Calculated properties

## delafossite PdCoO2 (R-3m, #166)
r²SCAN results
lattice constant a: 2.825 Å
lattice constant c: 17.75 Å
density: 8.009 g/cm³
mean distance to the nearest neighbour: 1.919 Å
shortest distance from O to its first shell of neighbours: 1.892 Å
longest distance from O to its first shell of neighbours: 2.000 Å
expt.: a = 2.831, c = 17.746 Å (delafossite 3R, hexagonal setting, powder X-ray diffraction)

## rhombohedral In5Ga2P5As2 (R3m, #160), under 1 GPa pressure
PET-OMat-S (machine-learned potential) results
lowest optical phonon at the zone centre (negative if imaginary): 29.28 cm⁻¹

## monoclinic BaSrAg2Se3 (Cm, #8)
PBEsol results
formation energy: -1.19 eV/atom

## orthorhombic TaTiGe (Fmmm, #69)
r²SCAN results
electron-phonon coupling constant λ: 0.369
electrons' mean free path at 300 K: 4.506 nm

## triclinic InB3AsPSb2 (P1, #1)
HSE06 results
computed band gap: 0.60 eV

## HgGa4As4S (R3m)
PET-OMAD-S (machine-learned potential) results
lowest optical phonon at the zone centre (negative if imaginary): 24.83 cm⁻¹
mean lattice thermal conductivity at 300 K: 5.425 W/(m K)
lattice thermal conductivity across the c axis at 300 K: 7.140 W/(m K)
lattice thermal conductivity along the c axis at 300 K: 1.994 W/(m K)
mean lattice thermal conductivity at 300 K with a single isotope of each element: 5.480 W/(m K)

## rhombohedral Ag3Al (R-3m, #166)
r2SCAN+SOC results
volume: 16.8 Å³/atom

## hexagonal BaAu3Ga2 (P6/mmm, #191), cell parameters taken from BaPd3Ga2
PBEsol results
phonon-limited resistivity at 300 K: 31.5 μΩ cm

## tetragonal MgFe2SiP (I4mm, #107)
PBEsol+DMFT results
largest lasting moment of a d shell in the paramagnet: 0.279 μB
largest instantaneous moment of a d shell: 1.647 μB
mass enhancement of the quasiparticles: 1.376

## Sr2Ca2Mg2P2BiSb (Cm)
PET-MAD-S 1.6 (machine-learned potential) results
formation energy: -1.14 eV/atom

## trigonal Cd4Hg2SSe5 (P3m1, #156)
HSE06 results
computed band gap: 0.80 eV

## hexagonal LaAl (P6_3/mmc, #194)
BEEF-vdW results
volume: 27.0 Å³/atom

## ZrAu4 (I4/m)
PBEsol+SOC results
density of states within about 0.2 eV of the Fermi level: 0.389 states/eV per atom

## BeO (P42/mnm), +2.4% biaxial strain in the (100) plane
HSE06 results
computed smallest direct gap: 8.707 eV
expt.: unstrained BeO (P63mc): band gap 10.5 eV (300 K, average over anisotropy)

## hexagonal boron monoselenide (P6_3/mmc, #194)
LDA results
remark: doubtful: it includes the strain energy of another functional's geometry
energy relative to the R-3m structure: 1137 meV/atom

## tetragonal BeZnS2 (P-4m2, #115), (001)-plane biaxial strain: +3%
PBEsol results
remark: without LO-TO splitting
highest zone-center phonon frequency: 539 cm-1

## orthorhombic In4GaP3Bi2 (Imm2, #44)
PET-OMat-S (machine-learned potential) results
remark: without LO-TO splitting
highest zone-center phonon frequency: 287 cm-1

## zincblende cadmium selenide, (111)-plane biaxial strain: -1.5%
bond-order (force field) results
volume: 27.1 Å³/atom
expt.: unstrained CdSe (P63mc): volume 28.05 Å³/atom (diffraction)

## rhombohedral CdHg2Zn2S5 (R3m, #160)
PBEsol results
bulk modulus: 65 GPa

## La2YO3 (P-3m1), -1.2% biaxial strain in the (0001) plane
r²SCAN results
volume: 15.8 Å³/atom

## hexagonal YAlGa (P-6m2, #187)
PBEsol results
remark: doubtful: it relaxed to a cell whose proportions differ from the given one's by over 8%
density of states within about 0.2 eV of the Fermi level: 0.382 states/eV per atom
mean Fermi velocity: 6.198 10⁵ m/s
shear modulus (Hill average): 58.57 GPa
Young's modulus (Hill average): 141.3 GPa
elastic constant C11: 180.9 GPa
elastic constant C12: 37.55 GPa

## tetragonal LaPbO2Cl (I4mm, #107)
HSE06 results
computed band gap: 4.10 eV

## hexagonal YAuO2 (P6_3/mmc, #194)
r²SCAN results
volume: 16.5 Å³/atom

## Rb2In4IClBr4 (Cmmm)
PET-MAD-S 1.6 (machine-learned potential) results
volume: 38.7 Å³/atom

## hexagonal AgLaO2 (P6_3/mmc, #194)
PBEsol results
formation energy: -2.01 eV/atom

## tetragonal Ti2Pt2GeSi (P-4m2, #115)
r²SCAN results
lattice constant a: 4.177 Å
lattice constant c: 5.915 Å
density: 9.440 g/cm³
mean distance to the nearest neighbour: 2.551 Å

## triclinic Ca2MgAl2Se6 (P1, #1)
HSE06 results
computed band gap: 2.73 eV

## orthorhombic Zn3Se2Te (Imm2, #44), (001)-plane biaxial strain: +3%
r²SCAN results
lowest optical phonon at the zone centre (negative if imaginary): 64.05 cm⁻¹
mean electronic relative permittivity: 7.028
long-wavelength refractive index (mean over directions): 2.651

## rhombohedral W3Mo3SnGe (R3, #146), cell parameters taken from Nb3Mo3SnGe
HISS results
computed band gap: 0.00 eV

## tetragonal Ta3ZrW2 (P4/mmm, #123), +2% [001] uniaxial strain
r²SCAN results
mean transverse strain: -0.574 %

## tetragonal LaCdAsO (P4/nmm, #129), cell parameters taken from LaZnAsO
LDA results
lowest optical phonon at the zone centre (negative if imaginary): 76.09 cm⁻¹

## HP-clinoenstatite magnesium metasilicate, (001)-plane biaxial strain: -0.75%
r²SCAN results
computed band gap: 5.59 eV
expt.: unstrained MgSiO3 (enstatite, Pbca): band gap 8.8 eV (300 K, normal-incidence specular reflectance)